DFT results

According to DFT (PBE), GaAl3O6 [R3] has a computed lowest direct band-gap energy E_dir of 4.609 eV. Measurements on GaAl3O6 (alloy, R-3c) find a band gap of 7.88 eV (film, XPS energy-loss onset).
At the HSE06 hybrid DFT level, MnCaLi₃As₃ [R-3, rhombohedral] shows a computed band gap E_g of 0.24 eV.
At the DFT (PBEsol) level, Ti₃SrBa₂O₉ [Pm, monoclinic] ((001) plane strained biaxially by -2.4%) shows an electron effective mass m* of 0.58 m_0.
According to DFT (PBEsol), RuTi₂La₃O₉ [P4/mmm, tetragonal] (at p = 16 GPa) has a density of states within about 0.4 eV of the Fermi energy of 0.330 states/eV per atom.
According to r2SCAN meta-GGA, SbFeAl₂O₆ [R3, rhombohedral] has a largest local spin magnetic moment μ_spin of 4.060 μ_B.
According to DFT (PBE), ordered In₀.₅Ga₀.₅N [P3m1, trigonal] has an incompressibility of 139 GPa.
At the DFT (PBE) level, ordered CdS₀.₇₅Se₀.₂₅ [P3m1, trigonal] ((0001) plane strained biaxially by -1.5%) (remark: doubtful) shows a static dielectric constant ε_0 of 10.3.
At the DFT (PBE) level, PtSi [Pm-3m, cubic] (at p = 12 GPa) shows a density of states within about 0.2 eV of the Fermi energy of 0.311 states/eV per atom, a Fermi velocity averaged over the Fermi surface of 10.61 10⁵ m/s and a H − H(Pnma) of 402.3 meV/atom.
At the r2SCAN meta-GGA level, Fe₄N [Pm-3m, cubic] shows a density of states within about 0.2 eV of the Fermi energy of 0.582 states/eV per atom, a spin polarization near the Fermi level of -63.43 % and a largest local spin magnetic moment μ_spin of 3.019 μ_B. As measured, it has an ordered moment of 2.01 μB (E2_1 cubic, for Fe, 3c site).
At the PET-OMat-S (machine-learned potential) level, PbPt [P6₃/mmc, hexagonal] shows an atomic volume of 23.2 Å³ per atom. In the lab, it shows a volume of 21.49 Å³/atom (diffraction).
According to PET-OMAD-S (machine-learned potential), Mn3Ir [P63/mmc] (-1.5% uniaxial strain along [1-100]) has an atomic volume of 11.2 Å³ per atom.
At the PBE+D3+SOC level, CdHgTe2 [R3m] shows an atomic volume of 34.2 Å³ per atom.
According to DFT (PBEsol), ordered Ge₀.₅Si₀.₅O₂ [P2₁, monoclinic] has a longest Si–X distance (X = first-shell neighbor) of 1.631 Å.
According to DFT (PBE), NiAgSrAs₂ [I-4m2, tetragonal] has a computed band gap E_g of 0.00 eV.
According to r2SCAN meta-GGA, WNiO₃F₂ [Cmcm, orthorhombic] has a net magnetic moment μ of 0.00 μ_B/atom.
According to revPBE, bcc Li has a density of states within about 0.2 eV of the Fermi energy of 0.476 states/eV per atom, a Fermi velocity averaged over the Fermi surface of 8.508 10⁵ m/s, an unscreened plasma energy averaged over polarisation directions of 6.691 eV and a (ρλ)_avg over directions of 9.608 10⁻¹⁶ Ω m². In experiments on it, the plasma energy is 6.4 eV (by fitting optical data).
According to DFT (PBE), Ga3PAs2 [Imm2] has an atomic volume of 22.7 Å³ per atom.
At the DFT (PBE) level, LuTaO4 [P-4m2] shows a hole conductivity effective mass (directional harmonic mean) of 1.530 m_0.
At the DFT-LDA level, ordered Sn₀.₅Ge₂.₅N₄ [R-3m, rhombohedral] (at p = 4 GPa) shows a computed band gap E_g of 1.66 eV.
At the vdW-DF-cx level, Ti₃HfN₄Cl₄ [Cmm2, orthorhombic] shows an electron effective mass m* of 0.42 m_0.
According to HSE06 hybrid DFT, PbLi₂GeS₄ [I-4, tetragonal] ((001) plane strained biaxially by -1%) has a computed band gap E_g of 2.05 eV. Experiment gives unstrained PbLi2GeS4 (tetragonal, I-42m) a band gap of 2.41 eV.
According to DFT (PBEsol), MoTiN₂ [P-6m2, hexagonal] has an atomic volume of 9.5 Å³ per atom.
At the DFT-LDA level, 2H-GaCuO₂ ((11-20) plane strained biaxially by +0.5%) shows an a-axis lattice constant of 2.950 Å, a unit-cell parameter c of 11.38 Å, a mass density of 6.429 g/cc, a mean nearest-neighbour distance of 1.868 Å, a shortest Ga nearest-neighbour distance of 1.975 Å and a longest Ga–X distance (X = first-shell neighbor) of 1.984 Å. In experiments on unstrained GaCuO2 (R-3m), the density is 6.034 g/cm³ (X-ray).
At the DFT (PBEsol) level, rock-salt NaBr ((001) plane strained biaxially by +4.5%) shows a lowest zone-center optical phonon frequency (negative if imaginary) of 86.37 cm⁻¹.
According to DFT (PBE), AlTlMg₂ [F-43m, cubic] (remark: doubtful) has a Fermi velocity averaged over the Fermi surface of 9.066 10⁵ m/s.
According to r2SCAN meta-GGA, MgBaC₂O₆ [R-3m, rhombohedral] has a hole conductivity effective mass (directional harmonic mean) of 1.860 m_0.
At the DFT (PBEsol) level, VTiHfN₃ [I4mm, tetragonal] shows a density of states within about 0.2 eV of the Fermi energy of 0.512 states/eV per atom.
At the MACE-MPA-0 (machine-learned potential) level, AlOs₂Ta [Fm-3m, cubic] (lattice fixed to that of VOs₂Al) (remark: without LO-TO splitting) shows a highest phonon wavenumber at q = 0 (without LO–TO splitting) of 371 cm⁻¹.
At the PET-OMat-S+D3(BJ) (machine-learned potential) level, Mo₄S₄SeTe₃ [Pm, monoclinic] shows a VRH shear modulus G of 29.51 GPa, a modulus of elasticity (Hill average) of 74.12 GPa and a ν (Hill average) of 0.256.
According to DFT (PBE), SnSi₂CGe₂ [Cm, monoclinic] ((001) biaxial strain, ε_∥ = +2.4%, ε_⊥ = 0) (remark: doubtful) has a density of states within about 0.2 eV of the Fermi energy of 0.153 states/eV per atom.
According to DFT (PBE), Co₃Ti₃SiGe₂ [P-62c, hexagonal] has a computed band gap E_g of 0.00 eV.
At the r2SCAN meta-GGA level, α-Tl ((0001) plane strained biaxially by -1%) (remark: doubtful: the k-mesh, or the interpolation on it, may be too coarse) shows a lowest zone-center optical phonon frequency (negative if imaginary) of 30.00 cm⁻¹.